Computed values

## PrRhAl4Si2 [P4/mmm, tetragonal]
r2SCAN+rVV10 results
formation energy per atom: -0.63 eV/atom

## SrTlAs [Pnma, orthorhombic]
r2SCAN+rVV10 results
remark: without LO-TO splitting
ω_max(Γ): 162 cm⁻¹

## RbPH2S4 [Fdd2, orthorhombic]
DD-r2SCANH with spin-orbit coupling results
DD-r²SCANH direct–fundamental gap difference E_g,dir − E_g: 0.00 eV

## LiRh2AgBi2 [P-3m1, trigonal]
PBE results
cell volume per atom: 18.9 Å3/atom

## In(SH)S [P21/m, monoclinic]
r2SCAN results
ρ_calc: 3.55 g/cm³
cohesive energy E_c: 3.17 eV/atom

## AcTaO4 [C2/c, monoclinic]
r2SCAN results
ρ_calc: 8.65 g/cm³
decomposition energy (negative if stable): 26 meV/atom
cohesive energy E_c: 7.31 eV/atom

## Mg2SnO4 (magnesium orthostannate) [Pbam, orthorhombic]
r2SCAN results
CBM effective mass: 0.34 m_0

## Na2BeCl4 (sodium tetrachloroberyllate) [Pna21, orthorhombic]
r2SCAN results
ρ_calc: 1.98 g/cm³
decomposition energy (negative if stable): 45 meV/atom

## LiSr2CuSb2 [P-6m2]
r2SCAN+rVV10 results
ρ_calc: 5.10 g/cm³
decomposition energy (negative if stable): 24 meV/atom
cohesive energy E_c: 3.50 eV/atom

## Li4CaSeS2 [R-3m, rhombohedral]
HSE06 results
net magnetization: 0.00 μB/atom

## Ca2Pd2Sn [Fdd2, orthorhombic]
HSE06, intrinsic part, bands filled at 300 K results
HSE06 SHC: 29 ħ/e S/cm
HSE06 intrinsic SHC for a spin current polarized along its flow direction: 68 ħ/e S/cm

## Sr2PtH4 [I4/mmm, tetragonal]
r2SCAN results
cell volume per atom: 14.6 Å3/atom

## zinc-blende CoO [F-43m]
r2SCAN results
theoretical VBM–CBM gap: 0.65 eV

## NbMo2Ga [P42/mmc, tetragonal]
r2SCAN+rVV10 results
ρ_calc: 9.43 g/cm³
decomposition energy (negative if stable): 34 meV/atom
cohesive energy E_c: 5.68 eV/atom
total DOS at the Fermi energy: 0.50 per eV per atom

## BaBiO2Cl [Cmcm, orthorhombic]
HSE06 results
theoretical VBM–CBM gap: 4.37 eV
experiment: band gap = 3.71 eV (powder, UV-vis diffuse reflectance)

## ZnBr2 (zinc bromide) [R-3m, rhombohedral]
r2SCAN+D4 results
net magnetization: 0.00 μB/atom